According to r²SCAN, Cd2Sn2STe3 (space group Pmmm) has an atomic volume of 28.2 Å³ per atom.
According to PET-MAD-S 1.6 (machine-learned potential), C3Ge3PbTa5 (space group No. 156) has an atomic volume of 18.0 Å³ per atom.
According to r²SCAN, the Nb-Au-Al compound Nb2AuAl (space group No. 139) has an atomic volume of 16.8 Å³ per atom.
According to r²SCAN, Al2GeS (space group No. 122) (at 4 GPa) has a c33 of 126.4 GPa, a c44 of 51.59 GPa, a Poisson's ratio νH in the Hill approximation of 0.304, a longitudinal sound velocity vl (polycrystalline) of 6.574 km/s, a transverse wave speed cT in a polycrystalline solid of 3.491 km/s and a ΘD (elastic) of 422.9 K.
At the r²SCAN level, the strontium lead tungsten selenide SrPbW2Se8 (space group No. 82) shows a computed smallest valence-to-conduction band gap at the same k-point of 1.018 eV.
At the rVV10 level, HfSeTe3W (space group No. 6) shows an atomic volume of 27.2 Å³ per atom.
At the r²SCAN level, HgTe (space group P63/mmc) (at 4 GPa) shows an atomic volume of 32.2 Å³ per atom. In experiments on HgTe (F-43m) at ambient pressure, the volume is 34.01 Å³/atom (diffraction).
According to HISS, C10H6B2F4N4 (space group C2/m) (at 2 GPa) has a computed bandgap energy of 5.18 eV.
According to GGA-PBEsol, the iron cobalt germanide FeCo2Ge4 (space group No. 12) (+2.4% biaxial strain in the (001) plane) has an atomic volume of 14.6 Å³ per atom.
According to GGA-PBEsol, the beryllium cadmium tin oxide BeCdSnO4 (space group No. 112) has an atomic volume of 13.4 Å³ per atom.
At the PET-OMAD-S (machine-learned potential) level, Bi3Hg3SeTe5 (space group No. 8) shows an E_form of -0.18 eV per atom.
At the r²SCAN+D3(BJ) level, carbon disulfide (CS2) (space group No. 64) (at 3 GPa) shows a computed smallest valence-to-conduction band gap at the same k-point of 2.577 eV.
According to GGA-PBEsol, the francium silver copper telluride FrAg2CuTe2 (space group No. 12) (remark: without LO-TO splitting) has a top zone-centre optical mode of 273 cm^-1.
At the HSE level, the calcium rhodium germanide CaRh3Ge2 (space group No. 191) (-3% uniaxial strain along [0001]) shows a computed bandgap energy of 0.00 eV.
At the EAM (force field) level, the Ag-Au-Al compound Ag3Au5Al6 (space group No. 38) (at 2.5 GPa) shows an atomic volume of 17.0 Å³ per atom.
According to SevenNet-l3i5 (machine-learned potential), the potassium gallium lead sulfide KGaPbS4 (space group No. 82) (on the lattice of KGaSnS4) has a c44 of 7.44 GPa, a Poisson's ratio νH in the Hill approximation of 0.343, a longitudinal sound velocity vl (polycrystalline) of 2.876 km/s, a transverse wave speed cT in a polycrystalline solid of 1.407 km/s and a ΘD (elastic) of 151.5 K.
According to MACE-MPA-0 (machine-learned potential), the Fe-Pt-Pd-Ni compound Fe2PtPd4Ni5 (space group No. 6) has a VRH shear modulus G of 73.71 GPa, a VRH Young's modulus of 195.5 GPa, a Poisson's ratio νH in the Hill approximation of 0.326, a longitudinal sound velocity vl (polycrystalline) of 5.148 km/s, a transverse wave speed cT in a polycrystalline solid of 2.617 km/s and a ΘD (elastic) of 369.6 K.
At the r²SCAN level, the Pt-Ni-Ag-Al compound Pt2NiAgAl6 (space group No. 156) shows an E_form of -0.70 eV per atom.
According to HSE, the Ti-Pt compound TiPt (space group No. 166) (remark: doubtful: it includes the strain energy of another functional's geometry) has a relative total energy (Pmma phase taken as zero) of 400.5 meV per atom.
According to GW (G0W0 from r²SCAN), the yttrium tantalum oxide Y3TaO7 (space group No. 63) (+2.25% shear strain between [001] and [100]) has a computed smallest valence-to-conduction band gap at the same k-point of 5.617 eV.
According to r²SCAN, the Mn-Pt-In compound MnPt6In (space group No. 123) has a lattice constant a of 3.968 angstrom, a lattice constant c of 7.931 angstrom, a density of 17.82 g/cc, a ⟨dNN⟩ of 2.770 angstrom, a shortest Pt–X distance (X in the first shell) of 2.758 angstrom and a distance from Pt to its farthest first-shell neighbor of 2.853 angstrom.
According to HSE, the calcium platinum nickel phosphide Ca2PtNi3P4 (space group No. 115) has an E_form of -0.84 eV per atom.
According to MS1, Mg2Pb2SeTe3 (space group No. 115) has a me* of 0.83 m₀.
At the HSE level, the Pt-Al compound Pt5Al6 (space group No. 71) (remark: doubtful: it includes the strain energy of another functional's geometry) shows an E_form of -1.09 eV per atom.